First-principles data

| Compound | Symmetry | Case | Theory | Remark | Result | observed |
|---|---|---|---|---|---|---|
| BeCd$_2$SeTe$_2$ | Imm2, No. 44 | - | PBEsol | - | calculated smallest direct gap 0.882 eV | - |
| InAlTe$_3$ | P2$_1$/c, No. 14 | (010) surface plane, 12.2 Å film | HSE06 | - | calculated smallest direct gap 1.588 eV | - |
| LiCaAs | Pnma, No. 62 | (001) surface plane, 3.9 Å film | HISS | - | calculated smallest direct gap 1.562 eV | - |
| TiSi2C3 | Imm2 | (100) surface, 9.4 Å film | HSE03 | - | calculated smallest direct gap 1.569 eV | - |
| TlCdSbCl$_6$ | P312, No. 149 | - | TASK | - | calculated smallest direct gap 4.286 eV | - |
| In2GaAs2Sb | I-4m2 | (100) surface, 10.7 Å film | HSE06 | - | calculated smallest direct gap 0.966 eV | - |
| YBr$_3$ | R-3, No. 148 | two-dimensional crystal, 2 layers | HSE06+D3(BJ) | - | calculated smallest direct gap 5.299 eV; hole mass (harmonic mean over directions) 3.766 m_e | - |
| SrLaAgSe$_3$ | P2$_1$/m, No. 11 | (100) surface plane, 22.9 Å film | HSE06 | - | calculated smallest direct gap 1.971 eV | - |
| LaSe$_2$ | P2$_1$/c, No. 14 | (001) surface plane, 12.6 Å film | HSE06 | - | calculated smallest direct gap 1.824 eV | - |
| Ba$_2$CdAsBi | Cmc2$_1$, No. 36 | (110) surface plane, 18.3 Å film | HSE06 | - | calculated smallest direct gap 0.793 eV | - |
| Hg$_3$ZnS$_4$ | Cm, No. 8 | (010) surface plane, 6.1 Å film | HSE06 | - | calculated smallest direct gap 2.034 eV | - |
| AcOH | R-3m, No. 166 | (10-10) surface plane, 6.0 Å film | HISS | - | calculated smallest direct gap 2.772 eV | - |
| Cs$_2$KI$_3$ | - | (11-20)-cut slab, about 10 Å thick ({110} on the underlying cubic axes), with Rb for the outermost Cs | HSE06 | - | calculated smallest direct gap 4.420 eV | - |
| InAlCl$_6$ | C2, No. 5 | two-dimensional crystal, 3 layers | HSE06+D3 | - | calculated smallest direct gap 5.439 eV | - |
| SrCuSeF | P4/nmm, No. 129 | (100) surface plane, 6.0 Å film | N12-SX | - | calculated smallest direct gap 1.671 eV | SrCuSeF (P4/nmm): optical gap = 2.8 eV (at an unstated temperature, by optical transmission, on a film) |
| SiGe | Fmmm, No. 69 | (001) surface plane, 14.6 Å film, hydrogen-capped | HSEsol | - | calculated smallest direct gap 1.105 eV | - |
| PdSnS$_4$ | P2/m, No. 10 | - | HSE06+D3 | - | calculated smallest direct gap 1.612 eV | - |
| PtSnSe | Pca21 | (100) surface, 6.3 Å film | HSE06 | - | calculated smallest direct gap 0.723 eV | - |
| YSI | Pmmn, No. 59 | two-dimensional crystal, 1 layer | HISS | - | calculated smallest direct gap 4.243 eV; hole mass (harmonic mean over directions) 0.452 m_e | - |
| HfTiPt$_2$Se$_8$ | C2, No. 5 | - | HSE06+D3(BJ) | - | calculated smallest direct gap 1.225 eV | - |
| In$_2$Al$_3$P$_5$ | R3m, No. 160 | (11-20) surface plane, 4.0 Å film | r2SCAN | - | calculated smallest direct gap 2.520 eV | - |
| MgLu$_2$TiO$_6$ | P2$_1$/c, No. 14 | (010) surface plane, 5.5 Å film | HSE03 | - | calculated smallest direct gap 4.419 eV | - |
| ZnInPS | R3m, No. 160 | (11-20) surface plane, 8.0 Å film | HSE06 | - | calculated smallest direct gap 2.578 eV | - |
| CsGaCl3 | P-1 | - | HSE06 | - | calculated smallest direct gap 5.011 eV | - |
| Nb$_3$AsP$_2$ | Fdd2, No. 43 | (100) surface plane, 7.1 Å film | HSE06 | doubtful | calculated smallest direct gap 0.560 eV | - |
| ScAlN$_2$ | P4/nmm, No. 129 | - | HSE06 | - | calculated smallest direct gap 1.288 eV | - |
| InAlBP$_3$ | Imm2, No. 44 | (010) surface plane, 3.7 Å film | HSE06 | - | calculated smallest direct gap 1.716 eV | - |
| Mg3N2 | R-3c | (11-20) surface, 8.1 Å film | HSE06 | - | calculated smallest direct gap 1.262 eV | bulk Mg3N2 (Ia-3): band gap = 2.8 eV |
| Sc2TiO5 | Cmcm | (001) surface, 10.0 Å film | r2SCAN | - | calculated smallest direct gap 4.086 eV | - |
| LiSrAs | Pnma, No. 62 | (010) surface plane, 4.5 Å film | GW (G0W0@r²SCAN) | - | calculated smallest direct gap 1.634 eV | - |
| Pb3CdS2Se2 | R-3m | - | r2SCAN | - | calculated smallest direct gap 0.941 eV | - |
| Fr$_2$RbSb | P6$_3$/mmc, No. 194 | - | HISS | - | calculated smallest direct gap 0.624 eV | - |